First-principles data

[HISS] iron gallium germanide (Fe6GaGe) in P4/mmm: average volume per atom = 13.4 A^3/atom
[r²SCAN] ordered GaP0.25As0.25Sb0.5 in R3m, at 3 GPa: average volume per atom = 24.0 A^3/atom
[r²SCAN] titanium aluminum carbide (Ti2AlC) in R-3m: average volume per atom = 13.9 A^3/atom
[HSE12+SOC] Ti6HfNb2In3 in Cmmm, -1.2% biaxial strain in the (001) plane: average volume per atom = 18.4 A^3/atom
[r2SCAN+SOC] potassium platinum sulfide (K2PtS2) in Immm: average volume per atom = 24.2 A^3/atom; vs observed: volume = 23.82 Å³/atom (diffraction)
[PET-MAD-S 1.6 (machine-learned potential)] GeSi6Sn5 in P3m1: average volume per atom = 26.3 A^3/atom
[rev-vdW-DF2] Ti2Hf3CN4 in P-6m2: average volume per atom = 11.3 A^3/atom
[vdW-DF-cx] niobium rhodium germanide (NbRhGe) in F-43m: average volume per atom = 17.5 A^3/atom
[GGA-PBEsol] sodium silver telluride (NaAgTe) in P4/nmm: average volume per atom = 24.8 A^3/atom
[PET-OMat-S (machine-learned potential)] MnCo2Pd in P4mm, at 6 GPa: average volume per atom = 12.4 A^3/atom
[SCAN+rVV10] CuAu-I ordered In0.5Ga0.5As, +3% uniaxial strain along [001]: average volume per atom = 25.5 A^3/atom
[GGA-PBEsol] magnesium tantalum carbide (MgTa2C) in R3m: average volume per atom = 15.4 A^3/atom